Calculations on rhombohedral Ca2MnNi3 in R-3m, No. 166 with r2SCAN yield an average volume per atom of 16 Å3/atom.

With r2SCAN, we obtain for monoclinic In2O8TeTi in P2, No. 3 a calculated density of 6.30 g/cm³, an energy relative to the most stable decomposition products of 15 meV per atom and a cohesive energy per atom of 4.88 eV/atom.

With r2SCAN, we obtain for pseudobrookite CoO5Ti2 a largest site-resolved magnetic moment of 2.47 μB, a magnetization of 0.00 T and an E(lowest non-FM order) − E(FM) of -23 meV per magnetic atom.

Calculations on cubic Bi2O3 in I-43d, No. 220 (no spin) with r2SCAN yield an average volume per atom of 22 Å3/atom. Experimentally, Bi2O3 (P-421c) has a volume of 16.91 Å³/atom (diffraction).

With r2SCAN, we obtain for monoclinic CaLa2O6Pb in P2_1/c, No. 14 an average volume per atom of 15 Å3/atom.

Calculations on tetragonal BaCo2Ge2 in I4/mmm, No. 139 (double counting: fixed, kelvin: 600) with PBEsol+DMFT at 600 K with a fixed double counting yield a smaller of the magnetic-ion shares of the valence and conduction band edge states in DMFT, taken as 0 when no gap exists or a wide band sets it of 0.0 %.

With r2SCAN+D4 with independent particles and HSE06's gap, at 589 nm, we obtain for Au4BrCl3 in Pmm2 (gap: HSE06, wavelength: 589, thickness: 500) an index of refraction at λ = 589 nm (if hν is below the direct bandgap) of 2.38 and a birefringence Δn at 589 nm for a photon energy below the direct gap of 0.220.

With r2SCAN, we obtain for orthorhombic AlPSeZn in Pmn2_1, No. 31 a formation energy from the elements of -0.8 eV/atom.

Calculations on orthorhombic Cs2F5Sb in Cmcm, No. 63 with r2SCAN+rVV10 yield an average volume per atom of 20 Å3/atom.

Calculations on orthorhombic F4LiY in Cmcm, No. 63 with PBE yield a formation energy from the elements of -3.6 eV/atom.

With r2SCAN+U, we obtain for tetragonal CrF4Li in I4_1md, No. 109 (remark: the magnetic order is undecided) a magnetization M of 0.5 μ_B/atom.

Calculations on ScHfGe4 in Amm2 with r2SCAN yield a magnetization M of 0.0 μ_B/atom.

Calculations on orthorhombic K3O4V in Cmc2_1, No. 36 with HSE06 yield a calculated Eg of 5.5 eV.

With r2SCAN, we obtain for Na4CaMo2S6 in C2 a calculated density of 2.96 g/cm³ and a cohesive energy per atom of 3.98 eV/atom.

With HSE06, we obtain for orthorhombic F3P in Pnma, No. 62 a calculated Eg of 7.3 eV.

With PBE, we obtain for RuGa2 in Fddd a formation energy from the elements of -0.4 eV/atom. Experimentally, it has a formation enthalpy of -123 kJ/mol, or -0.425 eV per atom (give or take 0.017, by direct synthesis calorimetry).

With r2SCAN+D3, we obtain for triclinic C2HN3Cl4 in P1, No. 1 a magnetization M of 0.0 μ_B/atom.

Calculations on cubic BaF6Sn in Fm-3m, No. 225 with PBE yield a calculated density of 3.16 g/cm³, an energy relative to the most stable decomposition products of -143 meV per atom and a cohesive energy per atom of 4.58 eV/atom.

Calculations on hexagonal AsMn4Te3 in P-6m2, No. 187 with r2SCAN yield an average volume per atom of 23 Å3/atom.

Calculations on Pd2I5Br in Fdd2 with r2SCAN+rVV10 yield a formation energy from the elements of -0.2 eV/atom.

With r2SCAN, we obtain for monoclinic Mn2Sn3 in C2/m, No. 12 an average volume per atom of 22 Å3/atom.

Calculations on rhombohedral AlBiMg4Te4 in R3m, No. 160 with r2SCAN yield a magnetization M of 0.0 μ_B/atom.

With r2SCAN+rVV10, we obtain for trigonal Mg2PbSe3 in P-3m1, No. 164 a calculated density of 5.90 g/cm³ and a cohesive energy per atom of 3.64 eV/atom.

With r2SCAN, we obtain for rhombohedral BiNi3SbSe2 in R-3m, No. 166 a formation energy from the elements of -0.2 eV/atom.